First-principles data

Sc18Co8Ga4GeSi [P4/mmm, tetragonal] by r2SCAN (remark: the magnetic order is undecided) => total magnetic moment per atom 0.00 μB/atom
KNa2BiTe3 [P213, cubic], (210) facet by r2SCAN+rVV10 => surface energy σ 0.38 J/m^2
zincospiroffite (Zn2Te3O8) by HSE06 => calculated electronic band gap 4.78 eV [measured: band gap = 3.75 eV (single crystal, optical absorption)]
Ca5Ge2Te2 [Cmce] by r2SCAN => K_0 44 GPa
Mg2RuZn3 [R-3m, rhombohedral] by r2SCAN => theoretical density 6.09 g/cm^3, signed distance to the hull of all other phases (positive above) -78 meV/atom, crystal binding energy relative to isolated atoms 2.59 eV/atom, D(E_F) 0.33 per eV per atom
V2Pd2N [R-3m, rhombohedral] by r2SCAN => ΔE_f -0.68 eV/atom
CdAlSbSe [R3m, rhombohedral] by HSE06+D3 => calculated lowest direct bandgap 1.36 eV, calculated E_gap with SO coupling 1.14 eV, theoretical density 5.09 g/cm^3, signed distance to the hull of all other phases (positive above) -4 meV/atom
RbPb26Se26F [Cm, monoclinic] by HSEsol => V/N 28.5 A^3/atom
WMo7Re [C2/m, monoclinic] by r2SCAN => modulus of elasticity in shear 129 GPa, E-modulus 337 GPa
RbNaCa2I6 [P-31m, trigonal] by r2SCAN+rVV10 => theoretical density 3.53 g/cm^3, signed distance to the hull of all other phases (positive above) 29 meV/atom, crystal binding energy relative to isolated atoms 3.24 eV/atom
CaYSc4O8 [Pmn21, orthorhombic], (010) facet by r2SCAN => surface energy σ 1.12 J/m^2
Ag2CuAsS4 [Pmn21, orthorhombic] by r2SCAN => V/N 20.9 A^3/atom
Cd8Be3O11 [Cc] by r2SCAN => modulus of elasticity in shear 33 GPa, E-modulus 92 GPa
Rb3AlO3 [C2/m, monoclinic], (110) facet by r2SCAN => surface energy σ 0.41 J/m^2
LaCoSb2 [P4/nmm, tetragonal] by r2SCAN => K_0 70 GPa
Ba3Ca3Au2Si [P-62m, hexagonal] by r2SCAN => V/N 33.5 A^3/atom